DFT results

HfSnSe$_4$ [Imma, No. 74] by DFT (PBEsol) → mean atomic volume 26 Å³ per atom
Al$_3$BN$_4$ [P-43m, No. 215] by DFT-LDA → lowest q = 0 optical phonon frequency ν$_{opt}$ (minus sign if imaginary) 338.7 cm^-1, mean high-frequency relative permittivity 4.775
ZrTiN$_2$ [P-6m2, No. 187] by rSCAN → DOS near E$_F$ (about ±0.2 eV) 0.276 states/eV per atom, ⟨v$_F$⟩ 4.177 10⁵ m/s
WMoS$_3$Se [P3m1, No. 156] by DFT (PBE) → computed lowest direct band-gap energy E$_{dir}$ 1.578 eV
3C-SiC [F-43m], +0.5% biaxial strain in the (111) plane by DFT-LDA → mean atomic volume 10 Å³ per atom; vs observed: unstrained SiC (F-43m): volume = 10.35 Å³/atom (diffraction)
MoV$_3$O$_8$ [C2/m, No. 12], under biaxial strain of +0.75% in the (001) plane by HSE06 hybrid DFT → total magnetic moment per atom 0.4 μ_B/atom
Hf$_3$TiAl$_2$C$_2$ [P3m1, No. 156], under biaxial strain of -0.75% in the (10-10) plane by PET-MAD-S 1.6 (machine-learned potential) → mean atomic volume 16 Å³ per atom
SrCuP [P6$_3$/mmc, No. 194] by r2SCAN meta-GGA → heat of formation -1.0 eV per atom
wurtzite gallium mononitride [P6$_3$mc, No. 186] by r2SCAN meta-GGA → mean atomic volume 11 Å³ per atom; vs observed: volume = 11.52 Å³/atom (diffraction)
rhombohedral tungsten(IV) sulfide by PBE0 → computed electronic band gap 2.1 eV; vs observed: optical gap = 2.07 eV (3R)
rutile tungsten(IV) oxide by DFT (PBEsol) → DOS near E$_F$ (about ±0.2 eV) 0.241 states/eV per atom, shear modulus (VRH average) 158.2 GPa, aggregate Young's modulus Y (VRH) 406.3 GPa, elastic stiffness constant C$_{11}$ 457.4 GPa, elastic stiffness constant C$_{12}$ 347.5 GPa, elastic stiffness constant C$_{13}$ 168.8 GPa
ZrSnSe4 [P-3m1] by GW (G0W0@PBE) → computed electronic band gap 0.7 eV
Ga7AlP6Sb2 [Pm], -2% biaxial strain in the (001) plane by DFT (PBEsol) → d$_{max}$ from Al to its first coordination shell 2.555 angstrom, out-of-plane strain ε$_⊥$ for the (001) orientation 1.522 %
Hf2ZrTiO8 [P2] by GW (G0W0@PBE) → computed electronic band gap 4.8 eV
NaCl-type lanthanum monophosphide by AM05 (remark: doubtful) → DOS near E$_F$ (about ±0.2 eV) 0.108 states/eV per atom
La$_4$Mn$_3$FeSi$_4$ [Pmm2, No. 25], ε$_{biax}$ = +3% in the (001) plane, all other strains zero by PET-OMat-S (machine-learned potential) → total energy per atom referenced to zero strain 18.27 meV atom⁻¹, average of the two in-plane principal stresses (tension taken as positive) 4.269 GPa
SnSi$_3$Ge$_4$ [P-4m2, No. 115], -1.6% uniaxial strain parallel to [001] by HSE06@PBE (remark: doubtful: the step to a band edge, which was taken from another method's bands, may not hold here) → computed lowest direct band-gap energy E$_{dir}$ 0.796 eV
Nb$_4$Ga$_3$Al [Pmmm, No. 47] by rSCAN (remark: doubtful: it includes the strain energy of another functional's geometry) → heat of formation -0.3 eV per atom
NbTaCo6 [P4/mmm] by r2SCAN meta-GGA (remark: doubtful: it includes the strain energy of another functional's geometry) → heat of formation 0.0 eV per atom
In4Te2SeS, sheet, +0.75% uniaxial strain along a shortest lattice vector by DFT-LDA (remark: doubtful) → electron affinity 4.7 eV
CuPt-ordered InAlP$_2$ by HSE06@PBE → computed electronic band gap 2.1 eV; vs observed: Al0.5In0.5P (alloy, F-43m): smallest direct gap = 2.69 eV (film, 5 K)
LiCuBr$_2$, two-dimensional crystal by DFT-LDA → ionisation energy 5.7 eV
In$_2$GaAlN$_4$ [P3m1, No. 156], under biaxial strain of +0.5% in the (0001) plane by MS2 → m$_h$* (harmonic average over directions) 0.282 m_0
HfNb$_4$C$_2$N$_3$ [R3m, No. 160] by DFT (PBE) → heat of formation -1.0 eV per atom